First-principles data

[HSEsol] NaSbSeTe, sheet, +2.4% uniaxial strain along a shortest lattice vector: calculated band gap = 0.50 eV
[PET-OMat-S (machine-learned potential)] Al3Pt3BC (No. 38) (remark: without LO-TO splitting): highest optical phonon frequency at Γ = 594 cm^-1
[rev-vdW-DF2] HfMoSeTe3 (P3m1), +2% biaxial strain in the (0001) plane, other dimensions held: near-Fermi-level density of states (DOS, window half-width ≈ 0.2 eV) = 0.240 states/eV per atom, elastic strain energy = 7.634 meV per atom, mean in-plane normal stress in the tension-positive convention = 2.477 GPa
[GGA-PBEsol] alpha-CsPbI3 (Pm-3m), at 2 GPa: mean atomic volume = 44.8 Å^3/atom; vs experiment: CsPbI3 (Pnma) at ambient pressure: volume 47.46 Å³/atom (295 K, diffraction)
[GGA-PBE] tantalum(IV) sulfide, sheet: near-Fermi-level density of states (DOS, window half-width ≈ 0.2 eV) = 0.746 states/eV per atom
[PET-OMAD-S (machine-learned potential)] strontium digermanide (No. 164): mean atomic volume = 24.7 Å^3/atom; vs experiment: volume 25.11 Å³/atom (diffraction)
[DFT-LDA] SiPCl (No. 46): m_h* (harmonic average over directions) = 1.015 m_e
[WC] rock-salt ZnTe (Fm-3m) (remark: without LO-TO splitting): highest optical phonon frequency at Γ = 105 cm^-1; vs experiment: ZnTe (zinc blende, F-43m): highest zone-centre phonon 177 cm⁻¹ (single crystal, 300 K, off-resonance Raman)